Computed values

We ran DFT-PBEsol on MgHgPb2S2Se2 (P2/m) and found that its bulk elastic modulus is 61 GPa.
We ran DFT-r2SCAN on GaInSe₃ (#9) and found that its bulk elastic modulus is 30 GPa.
We ran DFT-PBEsol on AgCu₅ (#123) and found that its bulk elastic modulus is 156 GPa.
We ran SevenNet-l3i5 (machine-learned potential) on MoNbSn₄ (#140) and found that its bulk elastic modulus is 92 GPa.
We ran DFT-PBEsol on InPd₂Th₂ (#127) and found that its bulk elastic modulus is 113 GPa.
We ran DFT-PBEsol on Co₅Ir (#8) and found that its bulk elastic modulus is 254 GPa.
We ran PET-OMat-S+D3(BJ) (machine-learned potential) on HgSSe₂Zn₂ (#1) and found that its bulk elastic modulus is 60 GPa.
When TaS5 (P21/m) is calculated with rVV10, the bulk elastic modulus is 34 GPa.
We ran DFT-r2SCAN on AsSc₄Te₄ (#87) and found that its bulk elastic modulus is 52 GPa.
We ran DFT-HSE06 on BaMgZn2 (R-3m) and found that its bulk elastic modulus is 30 GPa.
When CdHgGeSiP4 (I-4) is calculated with DFT-HSE06, the bulk elastic modulus is 79 GPa.
We ran MACE-MPA-0 (machine-learned potential) on Nb4CrN5 (I4/m) and found that its bulk elastic modulus is 266 GPa.
We ran MACE-MPA-0 (machine-learned potential) on chalcopyrite zinc germanium diphosphide and found that its bulk elastic modulus is 75 GPa. When ZnGeP2 (I-42d) is measured, the bulk modulus is 79 GPa (energy-dispersive x-ray diffraction in a diamond anvil cell).
We ran GFN1-xTB (tight binding) on Al3Ga3PAs5 (R3) and found that its bulk elastic modulus is 63 GPa.
When Ge5Si4C (R3m) is calculated with DFT-PBEsol, the bulk elastic modulus is 87 GPa.
When AlCu₂Ni (#139) is calculated with DFT-HSE06, the bulk elastic modulus is 148 GPa.
When AlCo₄Ga₃ (#123) is calculated with DFT-PBEsol, the bulk elastic modulus is 200 GPa.
When Mo₆Ta₂W (#12) is calculated with DFT-PBEsol, the bulk elastic modulus is 271 GPa.
We ran DFT-PBEsol on Cr₂O₈Sr₃ (#5) and found that its bulk elastic modulus is 90 GPa.
When Br₃CdCl₃RbSb (#1) is calculated with PET-OMat-S (machine-learned potential), the bulk elastic modulus is 11 GPa.
We ran DFT-PBEsol on AlAu₂Ti₂Tl (#115) and found that its bulk elastic modulus is 122 GPa.
We ran DFT-PBEsol on IO₆PbSc (#149) and found that its bulk elastic modulus is 93 GPa.
We ran PET-OMat-S (machine-learned potential) on In₄MgMnS₃Se₅ (#1) and found that its bulk elastic modulus is 53 GPa.
We ran DFT-PBEsol on Al₂CSc₄SiZr₂ (#139) and found that its bulk elastic modulus is 93 GPa.